Calculated properties

Q: What does B3PW91 give for a neutral germanium vacancy defect (VGe) (next to 4 Ge) in Ge2Si [P31m, no. 157] (36-atom cell)?
A: The largest on-site spin moment is 0.000 μB.

Q: What does GGA-PBEsol give for a neutral yttrium vacancy defect (VY) in a sheet of YHBrI (36-atom cell) (remark: doubtful: differences from other cells or methods may come from unequal k-meshes, smearings or other settings)?
A: The largest on-site spin moment is 0.379 μB.

Task: estimate the r²SCAN+D3(BJ) result for a neutral Ba vacancy in Ba4P2S [I41/amd] (28-atom cell) (remark: doubtful: differences from other cells or methods may come from unequal k-meshes, smearings or other settings).
Answer: largest on-site spin moment 0.548 μB

Q: What does TM give for VCsAsPS7 [P1, no. 1]?
A: The largest on-site spin moment is 1.744 μB.

Q: What does DFT-LDA give for H8CdCuO4Cl4 [P-1, no. 2]?
A: The largest on-site spin moment is 0.513 μB.

Task: estimate the GGA-PBEsol result for a CmCl3(0001) slab [P6_3/m, no. 176] (8.2 Å film).
Answer: largest on-site spin moment 6.680 μB

Q: What does r²SCAN+D3(BJ) give for orthorhombic CuGeO3 (remark: not the ground state)?
A: The largest on-site spin moment is 0.713 μB.

Q: What does BEEF-vdW give for MnY2Se4 [I4_1/amd, no. 141]?
A: The largest on-site spin moment is 4.326 μB.

Q: What does GGA-PBEsol give for the (010) surface of TlMnCl3 [Pnma] (7.5 Å film)?
A: The largest on-site spin moment is 4.348 μB.

As measured, NaCrSe2 (R-3m) has an ordered moment of 2.36 μB (for Cr, powder neutron diffraction).
Task: estimate the r²SCAN+rVV10 result for NaCrSe2 [P-3m1].
Answer: largest on-site spin moment 3.070 μB

Task: estimate the DFT-LDA result for an atomically thin sheet of CuF3 [C2/m, no. 12] (2 layers).
Answer: largest on-site spin moment 1.083 μB

Task: estimate the optPBE-vdW result for a neutral bromine vacancy defect (VBr) in NbOBrI2 [C2, no. 5] (30-atom cell) (remark: doubtful: differences from other cells or methods may come from unequal k-meshes, smearings or other settings).
Answer: largest on-site spin moment 0.317 μB

Q: What does PBEsol+SOC give for an atomically thin sheet of CoC4N2H4Cl2 [Cmmm, no. 65] (1 layer)?
A: The largest on-site spin moment is 2.487 μB.

Q: What does r²SCAN+rVV10 give for F substituting for O in Cs4RbCuO2Se [P4/mmm] (1 in 8)?
A: The largest on-site spin moment is 0.014 μB.

Task: estimate the r²SCAN result for a bismuth-for-magnesium substitution (BiMg) in rutile MgF2 [P4_2/mnm, no. 136] (1 in 8) (remark: doubtful: differences from other cells or methods may come from unequal k-meshes, smearings or other settings).
Answer: largest on-site spin moment 0.203 μB

Task: estimate the HSE result for a niobium-for-silicon substitution (NbSi) (site 2 of 4) in SiO2 [P1, no. 1] (5% Nb) (remark: doubtful: differences from other cells or methods may come from unequal k-meshes, smearings or other settings).
Answer: largest on-site spin moment 0.469 μB

Task: estimate the GGA-PBEsol result for a carbon-for-boron substitution (CB) (site 6 of 8) in Co3Fe5B8 [Pmm2, no. 25] (12.5% C) (remark: doubtful).
Answer: largest on-site spin moment 1.181 μB

Task: estimate the r²SCAN result for a neutral boron vacancy defect (VB) (3-fold site) in CaB2S4 [Cc, no. 9] (42-atom cell) (remark: doubtful: the result may have an error that comes from the set-up or the analysis).
Answer: largest on-site spin moment 0.268 μB

Q: What does r²SCAN give for a neutral Rb interstitial in RbGeSbBr6 [P312] (27-atom cell) (remark: doubtful: the cell's symmetry or starting geometry may have kept it from a lower structure)?
A: The largest on-site spin moment is 0.454 μB.

Task: estimate the GGA-PBEsol result for a RhMgSr2O6(1 0 0) slab [I4/m, no. 87] (5.5 Å film) (remark: not the ground state).
Answer: largest on-site spin moment 1.000 μB, mean density of states in a window of roughly ±0.2 eV centred on E_F 0.432 states/eV per atom and near-E_F spin polarization -16.23 %

Q: What does r²SCAN give for a neutral iron vacancy defect (VFe) in Fe2LaBa3O9 [P-3m1, no. 164] (30-atom cell)?
A: The largest on-site spin moment is 2.506 μB.

Q: What does TASK give for Ruddlesden–Popper TiNdNaO4 [P4/nmm, no. 129]?
A: The largest on-site spin moment is 2.880 μB.

Q: What does SCAN+rVV10 give for γ-MnSe (remark: not the ground state)?
A: The largest on-site spin moment is 4.500 μB.

Task: estimate the r²SCAN result for an iridium-for-magnesium substitution (IrMg) in MgC2 [P4_2/mnm, no. 136] (1 in 16) (remark: doubtful: the result may have an error that comes from the set-up or the analysis).
Answer: largest on-site spin moment 0.603 μB

Task: estimate the r²SCAN+D4 result for a neutral phosphorus vacancy defect (VP) (site 6 of 6) in Al4GaInP6 [P3m1, no. 156] (36-atom cell).
Answer: largest on-site spin moment 0.101 μB

Q: What does GGA-PBEsol give for the (100) surface of CuTa2O6 [P-1] (14.6 Å film) (remark: not the ground state)?
A: The largest on-site spin moment is 0.617 μB.

Task: estimate the GGA-PBEsol result for SnRu2Cr [R-3m, no. 166].
Answer: largest on-site spin moment 2.328 μB

Q: What does DFT-LDA give for hexagonal Gd2O3 [P-3m1]?
A: The largest on-site spin moment is 6.870 μB.

Task: estimate the TM result for CrSeI [P21/m].
Answer: largest on-site spin moment 3.056 μB

In experiments on Nb2Cu3O8 (P-1), the ordered moment is 0.69 μB (triclinic, polar helicoidal magnetic phase, powder, for Cu, 1.6 K).
Q: What does r²SCAN give for Nb2Cu3O8 [P-1, no. 2] (remark: not the ground state)?
A: The largest on-site spin moment is 0.681 μB.

Q: What does GGA-PBEsol give for Bi2NiRb2 [Cmcm, no. 63]?
A: The largest on-site spin moment is 0.076 μB.

Task: estimate the PBEsol+U result for NiInO3 [R3c, no. 161].
Answer: largest on-site spin moment 1.223 μB